| compound | symmetry | system | method | remark | highest zone-center phonon frequency [cm⁻¹] | experiment |
|---|---|---|---|---|---|---|
| Pd4Ba4Te3Se | Imm2 | +1% (010) biaxial strain | DFT-PBEsol | without LO-TO splitting | 163 | - |
| Ga2Te3 | I41md | +1.5% (001) biaxial strain | DFT-PBEsol | without LO-TO splitting | 248 | - |
| CuRh2Mg3 | P4/mmm | - | DFT-PBEsol | without LO-TO splitting | 340 | - |
| Ga5In2N4As3 | Cm | - | PET-OMAD-S (machine-learned potential) | without LO-TO splitting | 584 | - |
| YZr2N3 | I4/mmm | +1% biaxial strain in the (001) plane | DFT-r2SCAN | without LO-TO splitting | 506 | - |
| Ni8Co | I4/mmm | - | DFT-r2SCAN | without LO-TO splitting | 280 | - |
| orthorhombic CuGeO3 | - | uniaxial strain ε = -1.5% along [010] | HSE06+D3(BJ) | not the ground state; without LO-TO splitting | 903 | unstrained CuGeO3 (orthorhombic, Pmma): highest zone-centre phonon = 880 cm⁻¹ (powder, 300 K, FT-Raman spectroscopy) |
| LaScO3 | P-6m2 | on the lattice of LaYO3 | DFT-PBEsol | without LO-TO splitting | 558 | - |